Computed values

GW (G0W0@PBE) gives trigonal Ga2AlP2As (space group P3m1) (at a pressure of 2 GPa) a calculated smallest direct gap of 2.381 eV.
DFT-PBE gives monoclinic LaPb2TaO6 (space group C2/m) (-3% isotropic strain within the (001) plane) a calculated smallest direct gap of 1.988 eV.
DFT-HSE06 gives LiBiO3 (space group P21/c) (on the lattice of LiNbO3) a calculated smallest direct gap of 2.219 eV. Experimentally, unstrained LiBiO3 (Pccn) has an optical gap of 1.7 eV (diffuse reflectance).
DFT-HSE06 predicts that tetragonal Rb2PtH4 (space group I4/mmm) (in the unit cell of K2PtH4) has a calculated smallest direct gap of 4.016 eV.
DFT-HSE06 predicts that arsenopyrite (iron arsenic sulfide) (+2% isotropic strain within the (100) plane) has a calculated smallest direct gap of 1.636 eV. In experiments on unstrained FeAsS (P21/c), the band gap is 0.78 eV.
GFN1-xTB (tight binding) predicts that monoclinic zirconium triselenide (ZrSe3) (space group P2_1/m) (uniaxially strained by +1% along [010]) (remark: doubtful: the gap is so narrow that the bands may be crossed or inverted) has a calculated smallest direct gap of 0.454 eV.
SCAN gives orthorhombic Mg6SeTe5 (space group Cmmm) a calculated smallest direct gap of 1.066 eV.
DFT-r2SCAN gives a freestanding sheet of SnSeTe a calculated smallest direct gap of 0.590 eV.
DFT-PBEsol predicts that cubic NaLiSiH6 (space group F-43m) (uniaxially strained by +1% along [111]) has a calculated smallest direct gap of 1.676 eV.
PBE0@PBE predicts that 4H-SiC (space group P63mc) (at 4 GPa) has a calculated smallest direct gap of 5.062 eV. Measurements on SiC (3C, F-43m) at ambient pressure find a smallest direct gap of 6.0 eV (298 K).
PBEsol+D3 gives a freestanding sheet of BiSbTe3 (in-plane εxx = εyy = +1.6%) a calculated smallest direct gap of 0.973 eV.
SCAN predicts that trigonal YLuO3 (space group P3m1) has a calculated smallest direct gap of 4.690 eV.
HSE06@PBE predicts that monoclinic InBAlN3 (space group P2_1) (-3.6% axial strain along [010] at fixed cross-section) has a calculated smallest direct gap of 3.883 eV.
HSE06@PBE predicts that olivine-type magnesium thioaluminate (+1.5% isotropic strain within the (010) plane) has a calculated smallest direct gap of 3.953 eV. In experiments on unstrained MgAl2S4 (Pnma), the band gap is 4.33 eV (single crystal, 13 K, optical absorption).
r2SCAN+D3(BJ) gives a sheet of SnSSe a calculated smallest direct gap of 1.758 eV.
LDA (VWN) gives CsCaF3 (space group Pm-3m) (on the lattice of CsPbF3) a calculated smallest direct gap of 5.843 eV.
optB88-vdW gives orthorhombic InB3N3As (space group Pmm2) a calculated smallest direct gap of 0.478 eV.
DFT (LDA) gives orthorhombic MgGaInO4 (space group Imma) a calculated smallest direct gap of 2.166 eV.
GW (G0W0@LDA) gives rhombohedral potassium nitrate (KNO3) (space group R3m) (uniaxially strained by +3% along [1-100]) a calculated smallest direct gap of 7.185 eV.
DFT-PBEsol predicts that monoclinic ordered Cd0.25Zn0.75Se (space group Pm) has a calculated smallest direct gap of 0.938 eV. When Cd0.25Zn0.75Se (alloy, F-43m) is measured, the band gap is 2.46 eV (film, 15 K, photoluminescence).
SCAN predicts that Zr3TiSe8 (space group Pmm2) has a calculated smallest direct gap of 0.893 eV.
DFT-PBE predicts that monoclinic Sc2GaN3 (space group C2/m) has a calculated smallest direct gap of 1.089 eV.
PBE0@PBE gives trigonal ordered Ge1.5Si1.5N4 (space group P31c) (+1% isotropic strain within the (0001) plane) a calculated smallest direct gap of 5.697 eV.
HSE06@PBE gives cubic LaAlO3 (space group Pm-3m) (-1% biaxial strain in the (111) plane) a calculated smallest direct gap of 5.306 eV. When unstrained LaAlO3 (perovskite, R-3c) is measured, the band gap is 5.6 eV.
DFT-PBE gives orthorhombic lead zirconate (PbZrO3) (space group Amm2) (+1.5% axial strain along [010] at fixed cross-section) a calculated smallest direct gap of 2.902 eV.
GLLB-SC predicts that trigonal HfZrSnSe6 (space group P3m1) (+1% isotropic strain within the (0001) plane) has a calculated smallest direct gap of 1.511 eV.
DFT-PBE predicts that Y2Al5BN8 (space group P3m1) (at 9 GPa) has a calculated smallest direct gap of 2.448 eV.
DFT-PBE gives monoclinic In2GaPAs2 (space group Cm) (uniaxially strained by +1% along [001]) (remark: doubtful: the gap is so narrow that the bands may be crossed or inverted) a calculated smallest direct gap of 0.107 eV.
GW (G0W0@PBE) predicts that wurtzite AlAs (space group P63mc) has a calculated smallest direct gap of 2.595 eV. Measurements on AlAs (F-43m) find a smallest direct gap of 3.1 eV.
DFT-PBE gives trigonal La2Y2Lu2O9 (space group P3m1) (+2.4% axial strain along [0001] at fixed cross-section) a calculated smallest direct gap of 3.745 eV.
revPBE predicts that LaTlSSe (space group R3m) has a calculated smallest direct gap of 2.500 eV.
B3LYP predicts that monoclinic MgScSe2I (space group P2/m) has a calculated smallest direct gap of 2.546 eV.